When NaLu2NbO6 (space group #58) is calculated with hybrid DFT (HSE06), the computed Eg^dir is 5.00 eV and the density ρ is 6.97 g/cm³.

When FeAlTiO5 (space group #36) is calculated with r2SCAN+U, the magnetic moment per atom is 0.00 μB per atom.

When PbReO4Cl (space group #31) is calculated with DFT (PBE), the V/N is 19.9 Å^3/atom. In the lab, it shows a volume of 17.10 Å³/atom (173 K, diffraction).

We ran r2SCAN with spin-orbit coupling, self-consistent on Mn3RhPt4 (space group #65) and found that its MCA constant K from self-consistent r2SCAN calculations is 1.45 MJ/m³ and its magnetocrystalline anisotropy energy (MAE) per magnetic atom from self-consistent r²SCAN calculations is 0.352 meV.